rock-salt barium sulfide by r2SCAN+rVV10 => mean atomic volume 32.6 Å^3/atom; vs observed: volume 32.58 Å³/atom (diffraction)
(Ti0.75Zr0.25)2InN [P63/mmc], configurationally random alloy by DFT (r2SCAN) => mean atomic volume 15.2 Å^3/atom